Calculated properties

Within r²SCAN+rVV10, Y2Tl3O2 (P4/mmm, no. 123) is found to have a net spin moment of 0.00 μ_B/atom. PtSnTe (Pca2_1, no. 29) was studied in HSE06 hybrid DFT, where its theoretical E_g equals 0.17 eV. RhPb (P6_3/mmc, no. 194) was studied in r2SCAN meta-GGA, where its formation energy equals -0.14 eV atom⁻¹. Measurements on RhPb (P6/mmm) find a formation enthalpy of -33 kJ/mol, or -0.171 eV/atom (high-temperature direct synthesis calorimetry). CsSeO2F (Cm, no. 8) was studied in HSE06 hybrid DFT, where its theoretical direct gap E_g^dir equals 4.22 eV. NaCl-type ZrP was studied in r²SCAN+rVV10, where its theoretical E_g equals 0.00 eV. Within r2SCAN meta-GGA, Cu14ZnB22O33 (Cm, no. 8) is found to have a net spin moment of 0.00 μ_B/atom. Within HSE06 hybrid DFT, Ba6SnN2Te (P-6m2, no. 187) is found to have a theoretical direct gap E_g^dir of 0.85 eV. Within DFT (PBEsol), ZrBeSi (I4_1md, no. 109) is found to have a room-temperature resistivity of 12.9 uOhm cm. Within DFT (PBE), LaAgSb2 (P4/nmm, no. 129) is found to have a net spin moment of 0.00 μ_B/atom. Within HSE06 hybrid DFT, HBrO (P212121) is found to have a theoretical direct gap E_g^dir of 3.11 eV. NaTaO3 (R3c) was studied in DFT (PBEsol), where its mean atomic volume equals 11.9 A^3/atom. When NaTaO3 (Pnma) is measured, the volume is 12.54 Å³/atom (diffraction). Within r2SCAN meta-GGA, CaCoO3 (Imma, no. 74) is found to have a formation energy of -1.95 eV atom⁻¹. Within rev-vdW-DF2, SrSb2SeF (Cmcm, no. 63) is found to have a ρ of 5.52 g/cm^3 and a D(E_F) of 0.21 per eV per atom. Within r²SCAN+rVV10, BaNb2Te4 (Pmm2) is found to have a mean atomic volume of 30.8 A^3/atom. Ta2Nb3 (Fmmm, no. 69) was studied in r2SCAN meta-GGA, where its formation energy equals 0.00 eV atom⁻¹. Sc2AsTe (P6_3/mmc, no. 194) was studied in r2SCAN meta-GGA, where its room-temperature resistivity equals 26.4 uOhm cm.